{"formula": "rhombohedral InGaTe3", "sg": "R32, rhombohedral", "xc": "PBEsol", "density [g/cm³]": 6.364, "mean distance to the nearest neighbour [Å]": 2.831, "lattice constant a [Å]": 7.254, "lattice constant c [Å]": 19.49}
{"formula": "tetragonal RbMnSb", "sg": "P4/nmm, tetragonal", "xc": "PBEsol", "density [g/cm³]": 4.909, "mean distance to the nearest neighbour [Å]": 2.999, "lattice constant a [Å]": 4.562, "lattice constant c [Å]": 8.522, "mean distance from the Rb site to its 18 nearest neighbours [Å]": 4.027, "measured": "a = 4.733, c = 8.464 Å (diffraction)"}
{"formula": "rhombohedral NiPd", "sg": "R-3m, rhombohedral", "xc": "PBE", "density [g/cm³]": 10.28, "mean distance to the nearest neighbour [Å]": 2.537, "lattice constant a [Å]": 2.689, "lattice constant c [Å]": 25.56, "mean distance from the Pd site to its 12 nearest neighbours [Å]": 2.714}
{"formula": "cubic Au3Sn", "sg": "Fm-3m, cubic", "xc": "r²SCAN", "density [g/cm³]": 15.25, "mean distance to the nearest neighbour [Å]": 2.928, "lattice constant a [Å]": 6.761, "mean distance from the Sn site to its 8 nearest neighbours [Å]": 2.928}
{"formula": "trigonal IrS2", "sg": "P-3m1, trigonal", "xc": "PBE+D3(BJ)", "density [g/cm³]": 8.466, "mean distance to the nearest neighbour [Å]": 2.363, "lattice constant a [Å]": 3.509, "lattice constant c [Å]": 4.715, "shortest distance from Ir to another atom [Å]": 2.363, "measured": "IrS2 (orthorhombic, Pnma): density = 8.43 g/cm³"}
{"formula": "monoclinic ordered Al0.25Ga0.75P0.25As0.75", "sg": "Pm, monoclinic", "xc": "PBEsol", "density [g/cm³]": 4.623, "mean distance to the nearest neighbour [Å]": 2.409, "lattice constant a [Å]": 6.871, "lattice constant b [Å]": 3.967, "lattice constant c [Å]": 6.873, "β of the conventional cell [°]": 109.5}
{"formula": "HfSiO4", "sg": "C2", "xc": "PBE", "density [g/cm³]": 3.213, "mean distance to the nearest neighbour [Å]": 1.706, "lattice constant a [Å]": 5.840, "lattice constant b [Å]": 10.12, "lattice constant c [Å]": 9.468, "β of the conventional cell [°]": 90.00, "measured": "HfSiO4 (hafnon (zircon type), I41/amd): density = 6.97 g/cm³"}
{"formula": "As2Se3", "sg": "R-3m", "xc": "PBE+D3(BJ)", "density [g/cm³]": 5.749, "mean distance to the nearest neighbour [Å]": 2.657, "lattice constant a [Å]": 3.772, "lattice constant c [Å]": 27.20, "mean distance from the As site to its 6 nearest neighbours [Å]": 2.705, "measured": "As2Se3 (amorphous, glass): density = 4.64 g/cm³"}
{"formula": "CdTe", "case": "uniaxial strain ε = +3.6% along [001]", "xc": "PBEsol", "density [g/cm³]": 5.846, "mean distance to the nearest neighbour [Å]": 2.810, "shortest distance from Te to its first shell of neighbours [Å]": 2.810, "longest distance from Te to its first shell of neighbours [Å]": 2.810, "mean transverse strain [%]": -1.415, "measured": "unstrained CdTe (F-43m): density = 5.849 g/cm³"}
{"formula": "orthorhombic InNiBr3", "sg": "Pnma, orthorhombic", "xc": "PBEsol", "density [g/cm³]": 5.574, "mean distance to the nearest neighbour [Å]": 2.626, "lattice constant a [Å]": 9.138, "lattice constant b [Å]": 3.745, "lattice constant c [Å]": 14.39, "mean distance from the Ni site to its 6 nearest neighbours [Å]": 2.518}
{"formula": "cubic BaTaO3", "sg": "Pm-3m, cubic", "xc": "r²SCAN", "density [g/cm³]": 8.850, "mean distance to the nearest neighbour [Å]": 2.218, "lattice constant a [Å]": 4.096, "mean distance from the Ta site to its 6 nearest neighbours [Å]": 2.048}
{"formula": "tetragonal Nb2MnB2", "sg": "P4/mbm, tetragonal", "xc": "PBEsol", "density [g/cm³]": 7.903, "mean distance to the nearest neighbour [Å]": 2.153, "lattice constant a [Å]": 5.800, "lattice constant c [Å]": 3.277, "mean distance from the Nb site to its 6 nearest neighbours [Å]": 2.381}
{"formula": "tetragonal ordered Sn0.5Si0.5O2", "sg": "I-4, tetragonal", "xc": "PBE", "density [g/cm³]": 3.151, "mean distance to the nearest neighbour [Å]": 1.694, "lattice constant a [Å]": 5.324, "lattice constant c [Å]": 7.840, "mean distance from the Sn site to its 4 nearest neighbours [Å]": 1.957}
{"formula": "Cs2HfI6", "sg": "Fm-3m", "xc": "r²SCAN", "density [g/cm³]": 4.878, "mean distance to the nearest neighbour [Å]": 3.142, "lattice constant a [Å]": 11.80, "mean distance from the Hf site to its 6 nearest neighbours [Å]": 2.848, "measured": "a = 11.609 Å (diffraction)"}
{"formula": "VWO5", "sg": "I4mm", "xc": "r²SCAN", "density [g/cm³]": 4.545, "mean distance to the nearest neighbour [Å]": 1.815, "lattice constant a [Å]": 5.079, "lattice constant c [Å]": 8.917, "mean distance from the V site to its 5 nearest neighbours [Å]": 1.821}
{"formula": "trigonal PtSnTa2Se8", "sg": "P3m1, trigonal", "xc": "rev-vdW-DF2", "density [g/cm³]": 7.828, "mean distance to the nearest neighbour [Å]": 2.618, "lattice constant a [Å]": 3.645, "lattice constant c [Å]": 24.11, "mean distance from the Ta site to its 6 nearest neighbours [Å]": 2.637}
{"formula": "rhombohedral InSbSeTe2", "sg": "R3m, rhombohedral", "xc": "PBE+D3(BJ)", "density [g/cm³]": 6.524, "mean distance to the nearest neighbour [Å]": 2.930, "lattice constant a [Å]": 4.185, "lattice constant c [Å]": 28.74, "mean distance from the In site to its 6 nearest neighbours [Å]": 2.913}
{"formula": "cubic perovskite CsCdF3", "sg": "Pm-3m, cubic", "xc": "PBE", "density [g/cm³]": 5.290, "mean distance to the nearest neighbour [Å]": 2.470, "lattice constant a [Å]": 4.561, "mean distance from the Cd site to its 6 nearest neighbours [Å]": 2.281, "measured": "density = 5.639 g/cm³ (perovskite (cubic), 298 K, X-ray), a = 4.47 Å"}
{"formula": "hexagonal CdS", "sg": "P-6m2, hexagonal", "xc": "PBE+D3(BJ)", "density [g/cm³]": 5.814, "mean distance to the nearest neighbour [Å]": 2.751, "lattice constant a [Å]": 3.731, "lattice constant c [Å]": 3.422, "shortest distance from Cd to another atom [Å]": 2.751, "measured": "CdS (greenockite, hexagonal, P63mc): density = 4.82 g/cm³"}
{"formula": "B2 RuAl", "sg": "Pm-3m", "xc": "PBE", "density [g/cm³]": 7.848, "mean distance to the nearest neighbour [Å]": 2.601, "lattice constant a [Å]": 3.004, "mean distance from the Ru site to its 8 nearest neighbours [Å]": 2.601, "measured": "density = 7.87 g/cm³ (CsCl type (B2), theoretical density), a = 2.992 Å (diffraction)"}
{"formula": "CeTi2Sn2Sb", "sg": "P4mm", "xc": "PBE", "density [g/cm³]": 6.402, "mean distance to the nearest neighbour [Å]": 2.984, "lattice constant a [Å]": 4.297, "lattice constant c [Å]": 8.360, "mean distance from the Sn site to its first shell of neighbours [Å]": 3.008}
{"formula": "half-Heusler HfNiSi", "case": "uniaxial strain ε = +1.5% along [001]", "xc": "PBEsol", "density [g/cm³]": 9.278, "mean distance to the nearest neighbour [Å]": 2.489, "shortest distance from Hf to its first shell of neighbours [Å]": 2.489, "longest distance from Hf to its first shell of neighbours [Å]": 2.489, "mean transverse strain [%]": -0.387}
{"formula": "rutile HfO2", "xc": "PBE", "density [g/cm³]": 9.181, "lattice constant a [Å]": 4.860, "lattice constant c [Å]": 3.224, "mean distance from the Hf site to its 6 nearest neighbours [Å]": 2.096, "measured": "HfO2 (phase not stated): density = 10.2 g/cm³"}
{"formula": "NiSe", "sg": "F-43m", "xc": "PBEsol", "density [g/cm³]": 6.314, "mean distance to the nearest neighbour [Å]": 2.274, "lattice constant a [Å]": 5.251, "mean distance from the Ni site to its 4 nearest neighbours [Å]": 2.274, "measured": "NiSe (phase not stated): density = 7.2 g/cm³ (300 K)"}